{"compound": "1T-SnS₂", "method": "PBEsol+D3", "V/N [A^3/atom]": 21.7}
{"compound": "hexagonal ZnS", "system": "-3% strain applied along the [0001] axis", "method": "DFT-PBE", "V/N [A^3/atom]": 19.8, "measured": "unstrained ZnS (P63mc): volume = 19.81 Å³/atom (diffraction)"}